First-principles data

We ran r²SCAN on Au3Cu5 (Cmmm) ((001) in-plane biaxial strain of +1.2%) and found that its volume is 13.9 Å³/atom.
When Hf2MoNi (P4/mmm) is calculated with vdW-DF3-opt1, the volume is 16.6 Å³/atom.
We ran HSE06 on AlB2-type HfB2 (P6/mmm) ((10-10) in-plane biaxial strain of +0.75%) and found that its volume is 10.0 Å³/atom. When unstrained HfB2 (P6/mmm) is measured, the volume is 9.90 Å³/atom (diffraction).
When NbAg2Au (I4/mmm) is calculated with r²SCAN, the volume is 17.2 Å³/atom.
We ran r2SCAN+rVV10 on NiAuPb2 (P-3m1) and found that its volume is 21.4 Å³/atom.
When ReNCl4 (I4) (P = 6 GPa) is calculated with r2SCAN+rVV10, the volume is 18.8 Å³/atom.
We ran r²SCAN on In3As2N (Cmc21) and found that its volume is 23.3 Å³/atom.
When Au3Ag (Cmmm) is calculated with HSE06, the volume is 17.6 Å³/atom.